First-principles data

Al2SeS in P-6m2, hexagonal was studied in PBE+D4, where its calculated band gap equals 1.2 eV.
anatase (TiO2) (+3% biaxial strain parallel to (001), zero out-of-plane strain) was studied in r²SCAN0, where its calculated band gap equals 4.5 eV. In experiments on unstrained TiO2 (anatase, I41/amd), the band gap is 3.2 eV.
Within HSE06@PBE, BaLaBiCl8 in C2 (+1% uniaxial strain along [010]) is found to have a calculated band gap of 4.5 eV.
Within WC, ZrTiO4 in P-4m2 is found to have a calculated band gap of 2.4 eV. Experiment gives ZrTiO4 (alloy, Pbcn) a band gap of 3.65 eV (diffuse reflectance at room temperature).
Within rVV10, ZnSnPbBr6 in P312, trigonal (8 GPa) is found to have a calculated band gap of 0.6 eV.
SrMg2Bi2 in P-3m1, trigonal was studied in GW (G0W0@PBE), where its calculated band gap equals 1.0 eV.
Within GW (G0W0@PBE), HAuO2 in Pmn21 is found to have a calculated band gap of 3.0 eV.
Si7C in P3m1, trigonal (under uniaxial strain of -1.6% in the [11-20] direction) was studied in r2SCAN meta-GGA, where its calculated band gap equals 0.0 eV.
HfZrN2 in P4/mmm, tetragonal (+3% biaxial strain parallel to (001), zero out-of-plane strain) was studied in DFT (PBE), where its calculated band gap equals 0.0 eV.
ZrWO5 in I4mm was studied in DFT (PBE), where its calculated band gap equals 1.4 eV.
Within PBE0, InGa2As3 in Cm is found to have a calculated band gap of 1.3 eV.
CdZnGa4O8 in F-43m (+3% uniaxial strain along [001]) was studied in DFT (PBEsol), where its calculated band gap equals 1.9 eV.
SnSSe in P63mc was studied in HSE06 hybrid DFT, where its calculated band gap equals 1.2 eV. In the lab, SnSSe (alloy, P-3m1) shows a band gap of 1.59 eV (nanostructure, diffuse reflectance).
wurtzite AlSb was studied in GW (G0W0@PBE), where its calculated band gap equals 1.5 eV. Experimentally, AlSb (sphalerite, F-43m) has a band gap of 1.58 eV (300 K, indirect).
YRh3C in Pm-3m, cubic (under uniaxial strain of -1.5% in the [111] direction) was studied in r²SCAN+D3(BJ), where its calculated band gap equals 0.0 eV.
Within DFT (PBE), a 2D slab of Cu2MnBr6 (ε_biax = +0.75% in plane) (remark: doubtful: the gap is so narrow that the bands may be crossed or inverted) is found to have a calculated band gap of 0.1 eV.
PbGeO2 in Cm was studied in HSEsol, where its calculated band gap equals 2.2 eV.
Within DFT (PBE), Ba2PCl in R-3m (-1.5% biaxial strain in the (10-10) plane) is found to have a calculated band gap of 1.0 eV.
InAl2Sb3 in I-4m2, tetragonal was studied in HSE06@PBE, where its calculated band gap equals 1.6 eV.
Within rev-vdW-DF2, WZrS4 in P-6m2 is found to have a calculated band gap of 0.0 eV.
Within r2SCAN meta-GGA, InLiO in P4/mmm, tetragonal (+1.6% biaxial strain parallel to (110), zero out-of-plane strain) is found to have a calculated band gap of 0.0 eV.
Within DFT (PBEsol), Hf3ZrO8 in Immm is found to have a calculated band gap of 3.7 eV.
Within HSE06 hybrid DFT, Cs4CrPtF12 in R-3m is found to have a calculated band gap of 0.0 eV.
Within DFT (PBEsol), Cu3In5Sn3Sb in Amm2, orthorhombic (under uniaxial strain of -0.8% in the [010] direction) is found to have a calculated band gap of 0.0 eV.